First-principles data

Calculations on Zn$_7$STe$_6$ (space group I-4m2, No. 119) with DFT (PBEsol) yield a directionally averaged hole effective mass (harmonic mean) of 0.201 m₀. Calculations on SnGe$_4$Se$_3$Te$_2$ (space group I4mm, No. 107) ((110) plane strained biaxially by +2%, remaining dimensions unchanged) with MACE-MPA-0 (machine-learned potential) yield an energy relative to the unstrained structure of 6.614 meV atom⁻¹ and a mean in-plane normal stress in the tension-positive convention of 1.913 GPa. Calculations on Mg$_2$SnGe$_2$O$_8$ (space group C2/m, No. 12) with hybrid DFT (HSE06) yield a V/N of 10.9 A^3/atom. Calculations on montroydite (mercury monoxide) (under biaxial strain of -1.6% in the (010) plane) with r²SCAN+D3(BJ) yield an energy relative to the unstrained structure of 3.889 meV atom⁻¹ and a mean in-plane normal stress in the tension-positive convention of -2.369 GPa. With DFT (PBEsol), we obtain for Co$_4$Cu$_3$ (space group I4/mmm, No. 139) (in the unit cell of Co$_4$Pt$_3$) a bulk modulus B$_0$ of 82 GPa. Calculations on TlSbTe$_2$ (thallium antimony ditelluride) (space group R3m, No. 160) with DFT (r2SCAN) yield a Voigt–Reuss–Hill shear modulus of 15.56 GPa, a VRH-averaged elastic modulus E of 39.73 GPa, an elastic modulus C$_{11}$ of 52.16 GPa, an elastic modulus C$_{12}$ of 19.64 GPa and an elastic modulus C$_{13}$ of 19.18 GPa. Calculations on Nb$_3$TiB$_2$Sn$_2$ (space group P3m1, No. 156) with DFT (PBEsol) (remark: without LO-TO splitting) yield a top zone-centre optical mode of 650 1/cm. Experimentally, unstrained Zn2V2O7 (C2/m) has a volume of 12.71 Å³/atom (diffraction). Calculations on thortveitite-type zinc pyrovanadate (under biaxial strain of -4.5% in the (001) plane) with DFT (PBEsol) (remark: doubtful: it relaxed to a cell whose proportions differ from the given one's by over 8%) yield a V/N of 11.5 A^3/atom. With SevenNet-0 (machine-learned potential), we obtain for Sr3Zn4Si2 (space group C2/m) a formation energy from the elements of -0.38 eV/atom. With vdW-DF-cx, we obtain for Ti$_8$MnWCo$_2$ (space group C2/m, No. 12) a mean density of states in a window of roughly ±0.4 eV centred on E$_F$ of 1.349 states/eV per atom. With hybrid DFT (HSE06), we obtain for thortveitite-type magnesium diarsenate (space group C2/m, No. 12) (+2% [010] uniaxial strain, lateral dimensions fixed) a calculated minimum direct energy gap of 5.267 eV, a directionally averaged hole effective mass (harmonic mean) of 1.384 m₀ and a median photon energy of the optical transitions of 12.44 eV. With DFT (r2SCAN), we obtain for Ti$_3$PO$_2$ (space group P-3m1, No. 164) a V/N of 11.5 A^3/atom. With r²SCAN+SOC, we obtain for Ba$_2$Ga$_3$Al$_4$Ge (space group P-4m2, No. 115) a formation energy from the elements of -0.42 eV/atom. Calculations on SrZnBiSb (space group I4/mmm, No. 139) with DFT (r2SCAN) yield a Voigt–Reuss–Hill shear modulus of 22.04 GPa, a VRH-averaged elastic modulus E of 55.81 GPa, an elastic modulus C$_{11}$ of 80.81 GPa, an elastic modulus C$_{12}$ of 40.75 GPa, an elastic modulus C$_{13}$ of 20.61 GPa and an elastic modulus C$_{33}$ of 50.44 GPa. Calculations on a sheet of NpSO5 with hybrid DFT (HSE06) yield an ionization potential of 8.40 eV. Calculations on Sr3MgO4 (space group Pm-3m) with DFT (PBEsol) yield a calculated bandgap of 2.04 eV. With DFT (PBEsol), we obtain for Sr2NiO2Cl2 (space group I4/mmm) (spins alternating (101) planes) a mean density of states in a window of roughly ±0.4 eV centred on E$_F$ of 0.513 states/eV per atom, a highest spin moment of any atom of 0.383 μ_B and a total energy relative to the FM-initialised calculation of 10.29 meV per Ni atom. With r²SCAN+rVV10, we obtain for AgCrP2S6 (space group P2/c) (+1.2% uniaxial strain along [001]) (remark: not the ground state) a highest spin moment of any atom of 3.036 μ_B, an energy relative to the unstrained structure of 0.856 meV atom⁻¹ and a uniaxial stress σ (positive in tension) of 1.217 GPa. With vdW-DF3-opt2, we obtain for K$_2$SCl$_4$I$_2$ (space group I4/mmm, No. 139) a formation energy from the elements of -1.11 eV/atom. Calculations on Pt3GeS4 (space group Pmm2) with DFT (r2SCAN) yield a mean density of states in a window of roughly ±0.2 eV centred on E$_F$ of 0.486 states/eV per atom. Calculations on Ag$_3$AsS$_4$ (silver tetrathioarsenate) (space group Pmn2$_1$, No. 31) with DFT (PBEsol) (remark: doubtful: the gap is so narrow that the bands may be inverted) yield an electron effective mass m* of 0.08 m₀. Experimentally, MoSe2 (2H, P63/mmc) at ambient pressure has a band gap of 1.1 eV (bulk, indirect). With GW (G₀W₀@PBEsol), we obtain for MoSe$_2$ (molybdenum(IV) selenide) (space group P-6m2, No. 187) (P = 2 GPa) a calculated bandgap of 1.12 eV. With DFT (PBEsol), we obtain for RuIr$_4$Ni$_5$ (space group P3m1, No. 156) a mean density of states in a window of roughly ±0.2 eV centred on E$_F$ of 1.535 states/eV per atom, a spin polarization around the Fermi energy of -26.73 % and a highest spin moment of any atom of 0.684 μ_B. Calculations on Th$_2$CrSnN$_2$As$_2$ (space group P-4m2, No. 115) with DFT (r2SCAN) yield a mean density of states in a window of roughly ±0.2 eV centred on E$_F$ of 0.372 states/eV per atom, a spin polarization around the Fermi energy of -43.78 % and a highest spin moment of any atom of 3.837 μ_B.